When Bi2RuFeO6 in R3 is calculated with r²SCAN (remark: not the ground state), the D(E) averaged from about 0.4 eV below to about 0.4 eV above EF is 0.347 states/eV per atom, the spin polarization near the Fermi level is -93.12 % and the highest spin moment of any atom is 3.714 Bohr magnetons. When a sheet of orthorhombic GeS in Pnma (2 layers) is calculated with optB86b-vdW, the E_vac − E_VBM is 5.1 eV. When GeS (orthorhombic layered, Pnma) is measured, the ionisation energy is 5.74 eV (XPS). When neutral antisite Te on the Se sublattice in SnWS2TeSe in P3m1 (24-atom cell) is calculated with r²SCAN, the D(E) averaged from about 0.4 eV below to about 0.4 eV above EF is 0.264 states/eV per atom. We ran r²SCAN on an AgAl5(001) slab in P2/m (20.8 Å film) (remark: doubtful) and found that its D(E) averaged from about 0.2 eV below to about 0.2 eV above EF is 0.346 states/eV per atom. We ran SevenNet-0 (machine-learned potential) on a rutile TiO2(100) slab (4.6 Å film) and found that its γ_surf is 0.5 J/m^2. As measured, TiO2 (rutile, P42/mnm) has a mean surface energy of 2.2 J/m² (surface enthalpy). We ran PBEsol on a (100) film of LaCuAl3 (about 8 Å thick, with Co for the outermost Cu) and found that its D(E) averaged from about 0.2 eV below to about 0.2 eV above EF is 0.698 states/eV per atom. We ran LDA on a Na2Mg2SbAs(110) slab in Pmma (6.7 Å film) and found that its electron affinity (EA) is 3.9 eV. When Ru2CoCuAl8 in P4/mmm is calculated with PBE, the mass density is 4.545 g/cm3, the avg. NN distance rNN is 2.480 angstrom, the cell length a is 6.002 angstrom, the cell parameter along the c axis is 5.481 angstrom, the mean interatomic distance between copper and its 10 nearest neighbouring atoms is 2.624 angstrom and the mean interatomic distance between cobalt and its 10 nearest neighbouring atoms is 2.514 angstrom. We ran PET-OMat-S (machine-learned potential) on a GaAs(110) slab (12.2 Å film) and found that its γ_surf is 0.5 J/m^2. As measured, it has a surface energy of 0.87 J/m² ((110) face, fracture energy, fracture experiments). We ran PBEsol on a neutral missing In atom (next to 1 As, 2 P and 1 Sb) in In6P4SbAs in C222 (24-atom cell) (remark: doubtful: it relaxed to a cell whose proportions differ from the given one's by over 8%) and found that its computed energy separation between the highest filled and lowest empty states is 0.000 eV. When As at the C position (site 5 of 5) in C5Si in P3m1 (under +0.75% of biaxial strain in the (0001) plane ({111} on the underlying cubic axes), 1 in 45) is calculated with PBEsol, the computed max. energy gap near EF is 0.749 eV and the computed energy separation between the highest filled and lowest empty states is 0.000 eV. We ran PBEsol on an ordered Ta0.5Nb0.5Se4(110) slab in P422 (8.3 Å film) and found that its avg. NN distance rNN is 2.450 angstrom, its slab thickness between the outermost nuclei is 7.693 angstrom and its closest atom–atom distance is 2.373 angstrom. We ran r²SCAN on a C16 Zr2Fe(101) slab (8.3 Å film) and found that its γ_surf is 1.9 J/m^2. We ran PBE+D3(BJ) on a sheet of rhombohedral InSe (3 layers) and found that its E_vac − E_VBM is 5.5 eV. When an ordered InBr0.5I0.5(010) slab in Amm2 (11.6 Å film) is calculated with optB88-vdW, the γ_surf is 0.3 J/m^2. We ran WC on CaHfS3 in R32 and found that its heat of formation is -1.8 eV per atom.